DFT results

compound; space group; method; average volume per atom [Å³ per atom]; expt.
Mo3AlO8; P-1, No. 2; r2SCAN meta-GGA; 10.5; -
W2SrO6; C2/m, No. 12; r2SCAN+U; 14.4; -
Re2WN; P3m1, No. 156; r2SCAN meta-GGA; 12.5; -
β-GaLiO2; -; r2SCAN+U; 10.7; volume 10.75 Å³/atom (diffraction)
ordered CsCdIn0.5Al0.5Te3; C2/c, No. 15; r2SCAN meta-GGA; 40.1; -
Pd5Ni2; I4/mmm, No. 139; r2SCAN meta-GGA; 13.8; -
IrCa4Sr; C2/c, No. 15; r2SCAN meta-GGA; 39.3; -
La3AgIn2Se8; I-42d; r2SCAN meta-GGA; 28.3; -
Zn2TaLi3As4; I-42m, No. 121; HSEsol; 19.8; -
SnBi2AgTlSe2S3; R3m, No. 160; r2SCAN+rVV10; 25.3; -
GaFeF5; C2/m, No. 12; r2SCAN+U; 12.5; -
Cr2Be15O18; P-31m, No. 162; r2SCAN+U; 7.3; -
γ-V2CoO6; -; r2SCAN+U; 11.1; volume 11.04 Å³/atom (diffraction)
Be2GeS4; I-4, No. 82; r2SCAN+rVV10; 17.3; -
Zr3C2Br2; P-3m1, No. 164; r2SCAN meta-GGA; 18.5; -
W6HgO18; P6, No. 168; r2SCAN meta-GGA; 13.8; -
Li2BeSiO4; I-4; r2SCAN meta-GGA; 8.8; Li2BeSiO4 (Pc): volume 8.88 Å³/atom (diffraction)
BeNaB3O6; Pna2_1, No. 33; r2SCAN meta-GGA; 10.8; volume 10.85 Å³/atom (293 K, diffraction)
SnHg2Ag3CsAs4Se12; P1, No. 1; r2SCAN+rVV10; 28.2; -
Ti2HfBeMg2Lu2O12; I4_1/acd, No. 142; r2SCAN meta-GGA; 10.9; -
GaHgDy; P6_3mc, No. 186; DFT (PBEsol); 21.4; -
PdMgF6; P312, No. 149; r2SCAN meta-GGA; 11.5; PdMgF6 (R-3): volume 12.06 Å³/atom (diffraction)
Rb4Mn3ZrO2F10; P4/mmm; r2SCAN+rVV10; 14.9; -
SnGe5Si4; I-4; HSE06 hybrid DFT; 22.6; -